| Crystal | Space group | System | Functional | Remark | net spin moment [Bohr magnetons per atom] | experiment |
|---|---|---|---|---|---|---|
| HfMnAu4 | P4/mmm | (110) surface, 9.8 Å film | HSE06 | - | 0.71 | - |
| Au6 Cr1 Pd2(001) slab | C2/m, #12 | film 12.1 angstroms in thickness | LDA | not the ground state | 0.43 | - |
| Ca1 F6 Mn1(001) slab | Fm-3m, #225 | film 4.0 angstroms in thickness | r2SCAN | - | 0.38 | - |
| Eu1 Se2 | Immm, #71 | - | SOGGA | - | 2.00 | Eu1 Se2 (tetragonal, I4/mcm): saturation moment per atom 2.333 μB (single crystal, in a saturating field, 2 K, isothermal magnetisation) |
| CuAuO2 | P63/mmc | - | HSE06 | - | 0.47 | - |
| Pt2Cu | - | (001) film, about 11 Å thick, with Ni for the outermost Pt | LDA | - | 0.25 | - |
| TaMn3Cr2 | Cmmm | - | r2SCAN | doubtful | 0.36 | - |
| Ac1 Cu1 F6 | R-3m, #166 | - | vdW-DF2 | - | 0.25 | - |
| Ag3 Co7 | Amm2, #38 | - | PBEsol | - | 1.15 | - |
| Fe1 Ru2 Ta1(110) slab | Fm-3m, #225 | film 8.6 angstroms in thickness | r2SCAN | - | 1.08 | - |
| Fe4B3 | C2/c | - | PBEsol | - | 0.89 | - |
| Co3Pt4Cu | P4/mmm | (110) surface, 3.8 Å film | r2SCAN | - | 1.05 | - |
| Br2 Cl4 K2 Mn1(101) slab | I4/mmm, #139 | film 5.7 angstroms in thickness | HISS | - | 0.33 | - |
| Au1 Mn2 N1(11-20) slab | R-3m, #166 | film 5.7 angstroms in thickness | r2SCAN | - | 1.60 | - |
| Al5 Co1 Cu2 Ni2(110) slab | P4mm, #99 | film 6.1 angstroms in thickness | r2SCAN | - | 0.10 | - |
| Al1 Ce1 | - | (110) slab, approx. thickness 9 Å, La instead of the outermost Ce | PBEsol | - | 0.26 | - |
| O3 Sm2 | P-3m1, #164 | - | PBEsol | - | 2.00 | - |
| Co1 Pt5 | P-62m, #189 | - | HISS | - | 0.82 | - |
| CmO2(311) slab | Fm-3m, #225 | film 9.7 angstroms in thickness | r2SCAN | - | 2.00 | - |
| Se5 V1 | Cmcm, #63 | nanosheet, 2L | HSE06+D3(BJ) | - | 0.17 | - |
| Cl2 Mn1 O2 Sn2 | C2/m, #12 | nanosheet, 2L | r2SCAN+rVV10 | not the ground state | 0.71 | - |
| Co3 Fe5 Ni1 Pd1(110) slab | P4mm, #99 | film 7.6 angstroms in thickness | r2SCAN | - | 2.18 | - |
| Co1 Fe3 Ni1(11-20) slab | R3m, #160 | film 6.1 angstroms in thickness | r2SCAN | not the ground state | 2.25 | - |
| Mn1 Pt3 | P6_3/mmc, #194 | - | PBEsol | - | 1.00 | Mn1 Pt3 (Cu3Au type, Pm-3m): saturation moment per atom 1.01 μB (0 K, ordered state) |
| Fe2Co2PtNi | P-3m1 | (11-20) surface, 8.1 Å film | LDA | - | 1.68 | - |
| Fe1 Pt2 Zn1(110) slab | P4/mmm, #123 | film 7.8 angstroms in thickness | PBEsol | - | 0.87 | - |
| Cu1 Ni1 | - | (001) slab, ~12 Å thick | r2SCAN | - | 0.18 | - |
| Co1 Cr1 P2(110) slab | Pmc2_1, #26 | film 8.2 angstroms in thickness | r2SCAN+rVV10 | - | 0.58 | - |
| Ge2 Mn2 Y1 | Fmmm, #69 | - | LDA | - | 0.71 | - |
| Co1 Pt1 | - | (001) slab, approx. thickness 7 Å, Ni instead of the outermost Pt | r2SCAN+SOC | - | 1.33 | - |
| Cu1 Ga1 Hf1 Sc1(110) slab | F-43m, #216 | film 4.6 angstroms in thickness | r2SCAN | doubtful | 0.27 | - |
| Cr1 Pd4(001) slab | I4/m, #87 | film 3.9 angstroms in thickness | HSEsol | not the ground state | 0.82 | - |